Calculated properties

Task: estimate the mBEEF result for TiPtCuZn [I4̄m2].
Answer: calculated energy gap 0.00 eV

Q: What does r2SCAN give for CaScAu2Ga2 [P-3m1]?
A: The calculated energy gap is 0.00 eV.

Q: What does HSE06 give for Ba2NiCd [R3m]?
A: The calculated energy gap is 0.00 eV.

Task: estimate the HSE06 result for delafossite silver aluminate [R3̄m].
Answer: calculated energy gap 2.83 eV
As measured, it has a band gap of 3.2 eV (3-layer polytype, powder, diffuse reflectance).

Q: What does optB88-vdW give for Sc₂InGa₃N₆ [Pm]?
A: The calculated energy gap is 0.38 eV.

Task: estimate the HSE06 result for Cs₂MgCl₄ [I4/mmm] (keeping the Cs₂CdCl₄ lattice).
Answer: calculated energy gap 5.87 eV

Task: estimate the GW (G₀W₀@HSE06) result for YTlSnI₆ [P312].
Answer: calculated energy gap 4.27 eV

Q: What does HSE06 give for ordered CaSn₀.₅Si₀.₅As₂ [I4̄]?
A: The calculated energy gap is 1.69 eV.

Task: estimate the HSE06 result for In₄NSb₃ [R3m].
Answer: calculated energy gap 0.00 eV

Q: What does AM05 give for Ba₄AsBr₅ [Immm]?
A: The calculated energy gap is 1.87 eV.

Task: estimate the HSE06 result for W₂MoGeC₄ [P3m1] ((112̄0) in-plane biaxial strain of -0.5%).
Answer: calculated energy gap 0.00 eV

Q: What does HSE06+D3(BJ) give for OsHBr₆ [C2/m] (pressurized to 8 GPa)?
A: The calculated energy gap is 0.00 eV.

Q: What does WC give for Nb₂NiSi₂ [P4/mbm]?
A: The calculated energy gap is 0.00 eV.

Task: estimate the HSE06 result for ordered In₀.₇₅Al₀.₂₅Sb₀.₅As₀.₅ [R3m] ((0001) in-plane biaxial strain of +2.4%).
Answer: calculated energy gap 0.00 eV

Q: What does r²SCAN+D3(BJ) give for ordered In₀.₇₅Al₀.₂₅N [R3m]?
A: The calculated energy gap is 0.46 eV.

Q: What does HSE06 give for Sc6AlN7 [Immm] (+1.6% biaxial strain in the (001) plane, other dimensions held)?
A: The calculated energy gap is 1.17 eV.

Task: estimate the PBEsol result for Mo₂Ag₂Cu [I4mm] (uniaxial strain ε = +2.4% along [001]).
Answer: calculated energy gap 0.00 eV

Task: estimate the PBEsol result for K₃Ta₂BiO₉ [P3̄m1] ((0001) in-plane biaxial strain of +1.5%).
Answer: calculated energy gap 1.25 eV

Task: estimate the HSE03 result for NbVAu₂ [P4/mmm] ((110) in-plane biaxial strain of +0.75%).
Answer: calculated energy gap 0.00 eV

Task: estimate the HSE06 result for CuAgIn₄ [P4/mmm].
Answer: calculated energy gap 0.00 eV

Task: estimate the HSE06 result for CsICl₂ (cesium dichloroiodide) [R3̄m].
Answer: calculated energy gap 3.49 eV

Task: estimate the HSE06 result for ordered ZnS₀.₂₅Te₀.₇₅ [R3m].
Answer: calculated energy gap 1.39 eV

Task: estimate the HSE06 result for brownmillerite Sr2In2O5 [Ima2] (-2.4% biaxial strain in the (100) plane).
Answer: calculated energy gap 2.20 eV

Task: estimate the PBEsol result for CaPdNiP₂ [I4̄m2] (uniaxial strain ε = +1.2% along [001]).
Answer: calculated energy gap 0.00 eV

Q: What does r²SCAN+D3(BJ) give for Cs₃Au₂I [Immm] (keeping the Cs₃Au₂Br lattice)?
A: The calculated energy gap is 3.00 eV.

Q: What does PBEsol give for ordered Cs₀.₅Rb₀.₅CaSb [P4mm]?
A: The calculated energy gap is 1.60 eV.

Q: What does r2SCAN give for Zr₂PdAg₃In₂ [P4̄m2]?
A: The calculated energy gap is 0.00 eV.

Task: estimate the DD-RSH-CAM+SOC result for B5P2AsSb2 [C2].
Answer: calculated energy gap 1.58 eV

Task: estimate the HSE06 result for Ga4AlP4Sb [Imm2] (-3% biaxial strain in the (001) plane, other dimensions held).
Answer: calculated energy gap 1.04 eV

Q: What does HISS give for beta-PbO2 [P42/mnm]?
A: The calculated energy gap is 1.20 eV.
As measured, it has an optical gap of 1.7 eV (β).

Q: What does r²SCAN+D4+SOC give for ordered AgZnInTe₀.₅Se₂.₅ [P1]?
A: The calculated energy gap is 0.37 eV.

Q: What does LDA give for InAl₅Sb₆ [P3m1] (keeping the InGa₅Sb₆ lattice)?
A: The calculated energy gap is 0.57 eV.